Q: What does DFT-HSE06 give for PbSn2GeTe4 [R3m, #160]?
A: The theoretical least direct gap is 0.69 eV and the theoretical band gap with spin-orbit coupling is 0.30 eV.

Q: What does a hybrid's calculation of manganese's light (HSE06 ΔSCF on r2SCAN+U's structure, scaled to measurement) give for LiMgZn2GaO5 [P2_1, #4] (ion: Mn2+, site: Mg)?
A: The energy of Mn²⁺'s emission is 2.32 eV.

Q: What does DFT-r2SCAN give for indium germanate (In2Ge2O7) [C2/m, #12] (spin-unpolarized)?
A: The volume is 13.0 Å³ per atom.

Q: What does HSE06+D3 give for lead(II) oxide (PbO) [P4/n, #85]?
A: The theoretical least direct gap is 2.70 eV, the theoretical band gap with spin-orbit coupling is 2.26 eV, the density is 8.85 g/cm³ and the energy above competing phases is 37 meV/atom.
In experiments on PbO (P4/nmm), the smallest direct gap is 2.84 eV (300 K, optical absorption). In experiments on PbO (phase not stated), the band gap is 2.0 eV (indirect) and the density is 9.13 g/cm³.

Task: estimate the r2SCAN+D4 result for the (100) surface plane of (C16H17ONSe)(C16H17O2N) [P1, #1].
Answer: surface energy 0.13 J/m²

Q: What does DFT-r2SCAN give for a (010)-oriented LaMn2Ni3 surface [Cmmm, #65]?
A: The surface energy is 1.53 J/m².

Task: estimate the DFT-HSE06 result for Gd12Ga4O23 [Pm, #6].
Answer: theoretical band gap 3.23 eV

Q: What does r2SCAN+rVV10 give for Ag2CdGeTe4 [I-4, #82]?
A: The bulk modulus is 46 GPa.

Q: What does r2SCAN+rVV10 give for a neutral oxygen monovacancy in MnC4O5N [C2/c, #15]?
A: The change of the net moment by a vacancy is 0.00 μB.

Q: What does DFT-r2SCAN give for a (102)-oriented NiRh3Pt2 surface [P4/mmm, #123]?
A: The work function is 4.98 eV.

Task: estimate the r2SCAN+U+rVV10 result for PbMn2O5 [P-1, #2].
Answer: shear modulus 39 GPa and Young's modulus 101 GPa

Q: What does DFT-HSE06 give for NaSr3SiS3 [Pban]?
A: The theoretical least direct gap is 1.76 eV.